crystal & symmetry & system & functional & remark & result & experiment \\
\hline
SrCa$_{2}$SnO & P4/mmm & - & GGA-PBEsol & - & C$_{44}$ 43.67 GPa; ν (Hill average) 0.184; v$_{L}$ (polycrystal) 5.166 km/s; polycrystalline shear wave velocity 3.215 km/s; Debye temperature from elastic constants 368.9 K & - \\
MgSnBi2 & I-42d & - & GGA-PBEsol & - & C$_{44}$ 15.15 GPa; ν (Hill average) 0.353; v$_{L}$ (polycrystal) 2.765 km/s; polycrystalline shear wave velocity 1.319 km/s; Debye temperature from elastic constants 132.2 K & - \\
Na4CdN2 & R-3m & - & PET-OMAD-S (machine-learned potential) & - & C$_{44}$ 23.14 GPa; ν (Hill average) 0.264; v$_{L}$ (polycrystal) 4.550 km/s; polycrystalline shear wave velocity 2.577 km/s; Debye temperature from elastic constants 329.7 K & - \\
HfO2 & P42/nmc & at 5 GPa & PET-OMAD-S (machine-learned potential) & - & C$_{44}$ 47.97 GPa; ν (Hill average) 0.311; v$_{L}$ (polycrystal) 5.560 km/s; polycrystalline shear wave velocity 2.911 km/s; Debye temperature from elastic constants 441.5 K & HfO2 (P21/c) at ambient pressure: Debye temperature 484 K (polycrystal, from elastic constants, from sonic-resonance elastic moduli); HfO2 (phase not stated) at ambient pressure: Poisson's ratio 0.25 (bulk value) \\
MgScNO & P4/mmm & - & PET-OMAD-S (machine-learned potential) & - & C$_{44}$ 150.1 GPa; ν (Hill average) 0.191; v$_{L}$ (polycrystal) 9.691 km/s; polycrystalline shear wave velocity 5.989 km/s; Debye temperature from elastic constants 898.9 K & - \\
HfCuZn$_{4}$ & P6/mmm & - & MACE-MPA-0 (machine-learned potential) & - & C$_{44}$ 7.38 GPa; ν (Hill average) 0.379; v$_{L}$ (polycrystal) 3.916 km/s; polycrystalline shear wave velocity 1.729 km/s; Debye temperature from elastic constants 234.6 K & - \\
YPtGe$_{3}$ & I4mm & - & PET-OMat-S (machine-learned potential) & - & C$_{44}$ 10.77 GPa; ν (Hill average) 0.406; v$_{L}$ (polycrystal) 3.773 km/s; polycrystalline shear wave velocity 1.498 km/s; Debye temperature from elastic constants 186.5 K & - \\
Zr$_{2}$GaP & R-3m & - & PET-MAD-S 1.6 (machine-learned potential) & - & C$_{44}$ 91.41 GPa; ν (Hill average) 0.339; v$_{L}$ (polycrystal) 5.266 km/s; polycrystalline shear wave velocity 2.596 km/s; Debye temperature from elastic constants 322.3 K & - \\
FeZnSn$_{2}$O$_{6}$ & R3 & - & SevenNet-l3i5 (machine-learned potential) & - & C$_{44}$ 14.83 GPa; ν (Hill average) 0.401; v$_{L}$ (polycrystal) 5.139 km/s; polycrystalline shear wave velocity 2.089 km/s; Debye temperature from elastic constants 307.2 K & - \\
ZrTiZnGa & I-4m2 & - & PET-MAD-S 1.6 (machine-learned potential) & - & C$_{44}$ 83.42 GPa; ν (Hill average) 0.281; v$_{L}$ (polycrystal) 5.132 km/s; polycrystalline shear wave velocity 2.831 km/s; Debye temperature from elastic constants 365.9 K & - \\
Hf$_{2}$V$_{2}$CN$_{3}$ & P4/mmm & - & SevenNet-0 (machine-learned potential) & - & C$_{44}$ 59.54 GPa; ν (Hill average) 0.374; v$_{L}$ (polycrystal) 6.508 km/s; polycrystalline shear wave velocity 2.917 km/s; Debye temperature from elastic constants 447.2 K & - \\
LaZrSi & P4/nmm & - & PET-OMAD-S (machine-learned potential) & - & C$_{44}$ 24.95 GPa; ν (Hill average) 0.268; v$_{L}$ (polycrystal) 4.476 km/s; polycrystalline shear wave velocity 2.522 km/s; Debye temperature from elastic constants 289.1 K & - \\
TaNb$_{2}$Ti$_{2}$N$_{5}$ & P3m1 & - & SevenNet-l3i5 (machine-learned potential) & - & C$_{44}$ 107.7 GPa; ν (Hill average) 0.270; v$_{L}$ (polycrystal) 7.553 km/s; polycrystalline shear wave velocity 4.238 km/s; Debye temperature from elastic constants 638.0 K & - \\
ordered Ga$_{0.6}$Al$_{0.4}$P$_{0.4}$Sb$_{0.6}$ & R3m & - & SevenNet-0 (machine-learned potential) & - & C$_{44}$ 14.30 GPa; ν (Hill average) 0.338; estimated Vickers hardness (empirical correlation) 2.905 GPa; v$_{L}$ (polycrystal) 4.198 km/s; polycrystalline shear wave velocity 2.075 km/s; Debye temperature from elastic constants 235.1 K & - \\
ordered AuIn$_{0.5}$Ga$_{0.5}$Te$_{2}$ & I-42m & - & GGA-PBEsol & - & C$_{44}$ 23.89 GPa; ν (Hill average) 0.359; v$_{L}$ (polycrystal) 3.188 km/s; polycrystalline shear wave velocity 1.496 km/s; Debye temperature from elastic constants 159.4 K & - \\
Cd5SnS4Se2 & P-3m1 & - & SOGGA & - & C$_{44}$ 38.80 GPa; ν (Hill average) 0.315; v$_{L}$ (polycrystal) 4.375 km/s; polycrystalline shear wave velocity 2.276 km/s; Debye temperature from elastic constants 275.2 K & - \\
ScSbO$_{3}$ & R3m & - & PET-OMat-S (machine-learned potential) & - & C$_{44}$ 21.76 GPa; ν (Hill average) 0.323; v$_{L}$ (polycrystal) 5.229 km/s; polycrystalline shear wave velocity 2.672 km/s; Debye temperature from elastic constants 359.6 K & - \\
NiSiGe & F-43m & - & GGA-PBEsol & - & C$_{44}$ 50.76 GPa; free-carrier plasma energy averaged over all directions 6.200 eV; direction-averaged ρλ 11.02 10⁻¹⁶ Ω m²; ν (Hill average) 0.363; v$_{L}$ (polycrystal) 5.584 km/s; polycrystalline shear wave velocity 2.592 km/s & - \\
NaLa$_{2}$NbO$_{6}$ & R3 & - & HSE06 & - & C$_{44}$ 44.89 GPa; ν (Hill average) 0.217; v$_{L}$ (polycrystal) 4.775 km/s; polycrystalline shear wave velocity 2.871 km/s; Debye temperature from elastic constants 389.5 K & - \\
Na2ZnSiS4 & I-4 & - & PET-OMAD-S (machine-learned potential) & - & C$_{44}$ 23.59 GPa; ν (Hill average) 0.351; v$_{L}$ (polycrystal) 4.480 km/s; polycrystalline shear wave velocity 2.147 km/s; Debye temperature from elastic constants 257.5 K & - \\
BeZn$_{3}$S$_{4}$ & P-43m & - & GGA-PBEsol & - & C$_{44}$ 54.31 GPa; ν (Hill average) 0.291; v$_{L}$ (polycrystal) 5.953 km/s; polycrystalline shear wave velocity 3.233 km/s; Debye temperature from elastic constants 410.7 K & - \\
ordered In$_{0.25}$Ga$_{0.75}$Sb & P3m1 & - & GGA-PBEsol & - & C$_{44}$ 21.16 GPa; ν (Hill average) 0.276; estimated Vickers hardness (empirical correlation) 3.815 GPa; v$_{L}$ (polycrystal) 3.818 km/s; polycrystalline shear wave velocity 2.124 km/s; Debye temperature from elastic constants 226.5 K & - \\
LiZrRhSn & F-43m & - & GGA-PBEsol & - & C$_{44}$ 95.48 GPa; ν (Hill average) 0.275; v$_{L}$ (polycrystal) 5.381 km/s; polycrystalline shear wave velocity 2.997 km/s; Debye temperature from elastic constants 391.5 K & - \\
MgHfAu$_{2}$ & Fm-3m & - & GGA-PBEsol & - & C$_{44}$ 62.42 GPa; ν (Hill average) 0.366; v$_{L}$ (polycrystal) 3.727 km/s; polycrystalline shear wave velocity 1.716 km/s; Debye temperature from elastic constants 219.6 K & - \\
LaPtAs & P63/mmc & - & GGA-PBEsol & - & C$_{44}$ 39.24 GPa; free-carrier plasma energy averaged over all directions 1.953 eV; ω$_{p}$ (basal plane) 2.238 eV; free-carrier plasma energy in the c direction 1.194 eV; direction-averaged ρλ 53.23 10⁻¹⁶ Ω m²; basal-plane ρλ 42.27 10⁻¹⁶ Ω m² & - \\
PtCu4 & I4/m & - & PET-OMat-S (machine-learned potential) & - & C$_{44}$ 70.00 GPa; ν (Hill average) 0.363; v$_{L}$ (polycrystal) 4.390 km/s; polycrystalline shear wave velocity 2.037 km/s; Debye temperature from elastic constants 292.9 K & - \\
Sc$_{3}$InAl$_{2}$N$_{6}$ & P-3m1 & - & PET-OMAD-S (machine-learned potential) & - & C$_{44}$ 109.0 GPa; ν (Hill average) 0.254; v$_{L}$ (polycrystal) 8.676 km/s; polycrystalline shear wave velocity 4.986 km/s; Debye temperature from elastic constants 754.4 K & - \\
MgLu$_{2}$RhO$_{6}$ & R-3 & - & SevenNet-l3i5 (machine-learned potential) & - & C$_{44}$ 44.22 GPa; ν (Hill average) 0.299; v$_{L}$ (polycrystal) 4.851 km/s; polycrystalline shear wave velocity 2.597 km/s; Debye temperature from elastic constants 378.0 K & - \\
Mg4SSe2Te & R3m & - & PET-OMat-S (machine-learned potential) & - & C$_{44}$ 12.81 GPa; ν (Hill average) 0.340; v$_{L}$ (polycrystal) 4.486 km/s; polycrystalline shear wave velocity 2.209 km/s; Debye temperature from elastic constants 244.1 K & - \\
Lu$_{3}$Si$_{2}$N$_{3}$O$_{4}$ & I-4m2 & - & MACE-MPA-0 (machine-learned potential) & - & C$_{44}$ 141.7 GPa; ν (Hill average) 0.280; v$_{L}$ (polycrystal) 6.494 km/s; polycrystalline shear wave velocity 3.589 km/s; Debye temperature from elastic constants 547.0 K & - \\
In3Ga4P4As3 & R3m & - & PET-MAD-S 1.6 (machine-learned potential) & - & C$_{44}$ 31.61 GPa; ν (Hill average) 0.271; estimated Vickers hardness (empirical correlation) 5.379 GPa & - \\
SrSnF6 & R-3 & - & SOGGA11 & doubtful & C$_{44}$ 5.41 GPa & - \\